DFT results

## (11-20)-oriented Ni2PtCo3 surface (No. 156), d_slab = 3.8 Å
HSEsol results
maximum local spin moment: 2.306 μB

## Ce2Li3C4O12F (No. 194)
r²SCAN results
maximum local spin moment: 0.969 μB

## Cr2Si2O7 (No. 12)
GAM results
remark: not the ground state
maximum local spin moment: 3.003 μB

## RuLi5O4 (No. 12)
PBEsol+SOC results
maximum local spin moment: 2.134 μB
largest orbital moment magnitude on any atom: 0.093 μB

## (100)-oriented Ta2CuO6 surface (No. 2), d_slab = 10.9 Å
HSEsol results
remark: not the ground state
maximum local spin moment: 0.767 μB

## (110)-oriented TaNiO4 surface (No. 109), d_slab = 9.3 Å
N12-SX results
maximum local spin moment: 0.929 μB

## (110)-oriented ReTl2Cl2Br4 surface (No. 12), d_slab = 11.5 Å
PBEsol+SOC results
remark: not the ground state
maximum local spin moment: 2.153 μB
largest orbital moment magnitude on any atom: 0.042 μB

## AlMnCa2O5 (No. 8)
HISS results
maximum local spin moment: 3.496 μB

## (010)-oriented FeSc3C4 surface (No. 71), d_slab = 10.8 Å
r²SCAN results
maximum local spin moment: 2.496 μB

## FeCl4 (No. 65)
optB88-vdW results
maximum local spin moment: 2.587 μB

## RuCs2Cl2Br4 (No. 139)
HISS results
maximum local spin moment: 1.657 μB

## (110)-oriented MoCuO4 surface (No. 63), d_slab = 4.8 Å
GGA-PBEsol results
maximum local spin moment: 0.597 μB

## Sr2AlNbO6 (Fm-3m), Ru substituting for Nb, 1 in 4
GGA-PBEsol results
remark: doubtful: two programs disagree under PBEsol
maximum local spin moment: 1.421 μB

## NiRbBr3 (No. 194)
r²SCAN results
remark: not the ground state
maximum local spin moment: 1.545 μB

## V2BeO6 (No. 5), neutral interstitial vanadium, calculated in a cell of 36 atoms
HSE06 results
remark: doubtful: differences from other cells or methods may come from unequal k-meshes, smearings or other settings
maximum local spin moment: 0.859 μB

## Cu5Sc5O13 (No. 1)
AK13 results
maximum local spin moment: 0.548 μB

## CrNa2F4 (No. 14)
GGA-PBEsol results
maximum local spin moment: 3.170 μB

## (11-20)-oriented IrKF6 surface (No. 166), d_slab = 11.4 Å
LDA results
maximum local spin moment: 1.190 μB

## alpha-MoNiO4 (No. 12)
TASK results
maximum local spin moment: 1.678 μB
expt.: ordered moment = 1.62 μB (for Ni, 1.5 K, neutron powder diffraction)

## V3Ba2O9 (No. 4)
r²SCAN results
maximum local spin moment: 0.769 μB

## NiMn2O8 (No. 147), two-dimensional (2D) nanosheet, 1 ML
r2SCAN+rVV10 results
maximum local spin moment: 1.491 μB

## HfBi2FeO6 (No. 14)
TM results
maximum local spin moment: 3.573 μB

## FrCrSe2 (R-3m), (11-20) surface, 7.7 Å film
r²SCAN results
maximum local spin moment: 3.242 μB

## Al5GaInP7 (No. 160), neutral phosphorus vacancy (V_P) (site 4 of 7), calculated in a cell of 42 atoms
r²SCAN results
maximum local spin moment: 0.104 μB

## (010)-oriented Ti2V2O7 surface (No. 2), d_slab = 10.0 Å
HSEsol results
maximum local spin moment: 1.851 μB

## VCu2RbS4 (No. 40), phosphorus at the sulfur position (P_S) (next to 2 Cu and 1 V), substitution level 1/16
HSE06 results
remark: doubtful: the result may have an error that comes from the set-up or the analysis
maximum local spin moment: 0.288 μB

## MnLaF5 (No. 15)
PBEsol+U results
remark: not the ground state
maximum local spin moment: 4.698 μB

## Pt2HfS6 (No. 148), bismuth at the hafnium position (Bi_Hf), substitution level 1/4
HLE17 results
maximum local spin moment: 0.106 μB

## ilmenite-type ZnSiO3, tungsten at the silicon position (W_Si), substitution level 1/8
r²SCAN results
remark: doubtful: the result may have an error that comes from the set-up or the analysis
maximum local spin moment: 1.067 μB

## PdNdGe2 (No. 63)
GGA-PBEsol results
maximum local spin moment: 3.076 μB

## (110)-oriented AlRuCrHf surface (No. 216), d_slab = 6.6 Å
GGA-PBEsol results
maximum local spin moment: 3.150 μB

## AgMnBr3 (C2/m), (010) surface, 12.2 Å film
GGA-PBEsol results
remark: doubtful: the result may have an error that comes from the set-up or the analysis
maximum local spin moment: 4.460 μB